Simulation summary

GaGeNb [Cmcm, orthorhombic] | r2SCAN+rVV10 | enthalpy of formation -0.38 eV/atom
Ba$_{3}$Ge$_{2}$Zn [Pnma, orthorhombic] | r²SCAN | density ρ 5.04 g cm⁻³ | energy above the convex hull of competing phases 48 meV atom⁻¹ | cohesive energy 3.13 eV/atom | total DOS at the Fermi energy 0.08 per eV per atom
GeKNO [Pca2$_{1}$, orthorhombic] | HSE | computed band gap E$_{g}$ 4.44 eV
Cu$_{2}$KNbSe$_{4}$ [Ama2, orthorhombic] | HSE | computed direct band gap 2.25 eV
C$_{4}$NbTh$_{3}$ [Pm-3m, cubic] | r2SCAN+rVV10 | mean atomic volume 17.0 Å3/atom
K$_{2}$Te$_{2}$Zn(110) slab [Ibam, orthorhombic] | r2SCAN+rVV10 | surface formation energy 0.29 J/m2
As$_{4}$GeSe$_{7}$ [P-3m1, trigonal], Ir$_\text{Ge}$ | the study of a defect (r2SCAN+rVV10, against HSE06's band edges) | formation energy of the defect with the Fermi level at mid-gap, under growth conditions that favour it 1.56 eV
InNi$_{2}$Sc$_{2}$ [P4/mbm, tetragonal] | r²SCAN | shear modulus G 46 GPa | E 121 GPa
yavapaiite-type BaGeO$_{8}$P$_{2}$ | r2SCAN+rVV10, with faces that a learned potential relaxed and DFT didn't | E$_{f}$ (5 nm NP, from slabs relaxed by MLIP, not DFT) -2.517 eV/atom
B$_{6}$O$_{18}$Sr$_{7}$Zr [R-3, rhombohedral] | r²SCAN | self-trapped hole level depth 2.47 eV | hole self-trapping energy 1.042 eV
Ga$_{7}$InNb$_{8}$O$_{32}$ [Cm, monoclinic] | r2SCANh | computed band gap E$_{g}$ 4.84 eV
rubidium tetraperoxoniobate [I-42m, tetragonal] | r²SCAN | mean atomic volume 16.7 Å3/atom
Cu$_{3}$Pd [R-3m, rhombohedral] | r²SCAN | mean atomic volume 12.5 Å3/atom; vs lab value: Cu3Pd (P4/mmm): volume = 12.50 Å³/atom (diffraction)
GaN$_{2}$Zr$_{4}$ [Cmcm, orthorhombic] | r2SCAN+rVV10 | magnetic moment per atom 0.00 Bohr magnetons per atom
O$_{2}$Sm$_{2}$Te [I4/mmm, tetragonal] | derived from HSE06, and from the study of self-trapping (r2SCAN, with the carrier's self-interaction removed), with any spin-orbit correction (remark: 4f levels left out) | computed band gap (including any spin-orbit correction) minus the self-trapped hole level depth 1.38 eV
NaBaSn [Imm2] | r²SCAN | magnetic moment per atom 0.00 Bohr magnetons per atom